With DFT-PBE, we obtain for rhombohedral C3Si (space group R3m) a crystal density of 3.251 g/cm3, an average nearest-neighbor distance of 1.648 Å, a cell length a of 2.838 Å, a c-axis lattice parameter of 14.08 Å and a ⟨d⟩ from the C site to its 4 NNs of 1.724 Å. Calculations on rock-salt SrSe (space group Fm-3m) (+1% biaxial strain in the (001) plane) with DFT-PBEsol yield a lowest optical phonon frequency at Γ (imaginary shown as negative) of 127.0 1/cm, a relative permittivity εr (electronic contribution, averaged over directions) of 5.359, a mean long-wavelength refractive index of 2.315 and an extraordinary minus ordinary refractive index of 0.006. In the lab, unstrained SrSe (Fm-3m) shows an electronic permittivity of 4.24 and a refractive index of 2.22 (at 589 nm). Calculations on tetragonal Ni6CoFe7 (space group P4/mmm) (+2.4% uniaxial strain along [001], other dimensions held) with MEAM (force field) yield an energy relative to the unstrained structure of 5.993 meV/atom and a uniaxial stress σ (positive in tension) of 6.833 GPa. With DFT-PBEsol, we obtain for hexagonal GaScO3 (space group P63/mmc) a cell length a of 3.289 Å, a c-axis lattice parameter of 11.73 Å, a crystal density of 4.914 g/cm3, an average nearest-neighbor distance of 1.968 Å, a shortest bond length from Ga to its first coordination sphere of 1.899 Å and a maximum distance from Ga to its first-shell neighbors of 1.953 Å. Calculations on LiHo12Mn6 (space group Im-3) with DFT-PBE yield a volume of 24.0 Å^3/atom. With DFT-PBEsol, we obtain for a freestanding sheet of VS2 (vanadium disulfide) (on the lattice of MoS2) (remark: doubtful: the smearing may have much effect on the result) a highest spin moment of any atom of 0.833 μB. With DFT-PBE, we obtain for delta-hafnium nitride a bulk modulus B0 of 270 GPa. In experiments on it, the bulk modulus is 306 GPa (rock salt, from single-crystal elastic constants). Calculations on monoclinic TaZrAlC3 (space group C2/m) with PW91 yield an E_form of -0.41 eV atom⁻¹. With PBE+U, we obtain for monoclinic MnK3Ge2O7 (space group C2/c) a volume of 17.9 Å^3/atom. With HSE06@PBE, we obtain for rhombohedral ZrGeSi2O8 (space group R3m) a calculated E_gap of 5.68 eV. Calculations on trigonal In4Se3S (space group P3m1) (P3m1 order with 17% unlike pairs) with r²SCANh yield a calculated E_gap of 1.26 eV. With DFT-HSE06, we obtain for BaSrZrTiO6 (space group P42/m) a calculated minimum direct band gap of 4.005 eV. Calculations on monoclinic AlGa6As6Sb (space group Cm) with PET-OMat-S (machine-learned potential) (remark: without LO-TO splitting) yield a maximum zone-center phonon frequency (no LO-TO splitting) of 341 1/cm. With LAK, we obtain for tetragonal Ti2CaSrO6 (space group P4/mmm) (on the lattice of BaCaTi2O6) an electron effective mass of 0.65 m0. Calculations on Mg2Cd4S3Se3 (space group P3m1) (at 4 GPa) with DFT (LDA) yield a calculated minimum direct band gap of 0.919 eV. Calculations on orthorhombic Pt2AgAsO4 (space group Immm) with MACE-MPA-0 (machine-learned potential) (remark: doubtful: it relaxed to a cell whose proportions differ from the given one's by over 8%) yield an E_form of -0.39 eV atom⁻¹. Calculations on chalcopyrite magnesium silicon phosphide (space group I-42d) (+1.5% biaxial strain in the (001) plane) with PET-OMAD-S (machine-learned potential) yield a volume of 20.8 Å^3/atom. As measured, unstrained MgSiP2 (I-42d) has a volume of 20.65 Å³/atom (diffraction). Calculations on orthorhombic AlGa3InSb5 (space group Imm2) with DFT-PBE (remark: doubtful) yield a Debye temperature (elastic) of 226.9 K. Calculations on ZrTi3Si8 (space group Amm2) with DFT-r2SCAN yield a cell length a of 7.175 Å, a unit-cell edge length b of 3.574 Å, a c-axis lattice parameter of 13.91 Å, a crystal density of 4.277 g/cm3 and an average nearest-neighbor distance of 2.503 Å. With DFT-PBEsol, we obtain for monoclinic V3TiO8 (space group P2/m) a volume of 9.8 Å^3/atom. Calculations on trigonal Ga2YN3 (space group P-3m1) with DFT-PBE (remark: without LO-TO splitting) yield a maximum zone-center phonon frequency (no LO-TO splitting) of 597 1/cm. Calculations on orthorhombic LiNbO3 (lithium niobate) (space group Pnma) with DFT-PBEsol yield a calculated E_gap of 2.16 eV. Experimentally, LiNbO3 (R3c) has an optical gap of 3.8 eV (single crystal, onset of fundamental absorption, approximate). Calculations on anti-NiAs-type niobium nitride (+1% uniaxial strain along [0001]) with DFT-PBE yield a lowest optical phonon frequency at Γ (imaginary shown as negative) of 166.6 1/cm. With DFT-PBE, we obtain for orthorhombic BiSn2ScO6 (space group Imm2) (at 4 GPa) a cell length a of 5.910 Å, a unit-cell edge length b of 8.202 Å, a c-axis lattice parameter of 6.028 Å, a crystal density of 6.676 g/cm3, an average nearest-neighbor distance of 2.076 Å and a shortest bond length from O to its first coordination sphere of 1.970 Å.